Compound	Method	Mean atomic volume [Å^3/atom]	lab value
NiAs-type IrSn	MACE-MPA-0 (machine-learned potential)	20	volume = 19.05 Å³/atom (diffraction)